{"formula": "GeSi4C2", "sg": "Cm", "case": "Al replacing Si (site 5 of 8), 1 in 24", "xc": "DFT (r2SCAN)", "density of states within about 0.4 eV of the Fermi level [states/eV per atom]": 0.175}
{"formula": "SrZnO2", "sg": "R-3m", "case": "S substituting for O, 1 in 14", "xc": "DSH", "theoretical widest gap near the Fermi level [eV]": 4.893, "theoretical gap between filled and empty levels [eV]": 4.893, "experiment": "SrZnO2 (Pnma): band gap = 3.95 eV (nanostructure, optical absorption edge)"}
{"formula": "zirconium silicate (ZrSiO4)", "sg": "I41/amd", "xc": "AM05", "theoretical widest gap near the Fermi level [eV]": 4.629, "theoretical gap between filled and empty levels [eV]": 4.629, "experiment": "band gap = 6.5 eV (body-centred tetragonal, approximate experimental value)"}
{"formula": "Sr6AgCu", "sg": "P-31c", "case": "Pd replacing Ag, 1 in 4", "xc": "hybrid DFT (HSE06)", "substitution energy [eV]": -1.22}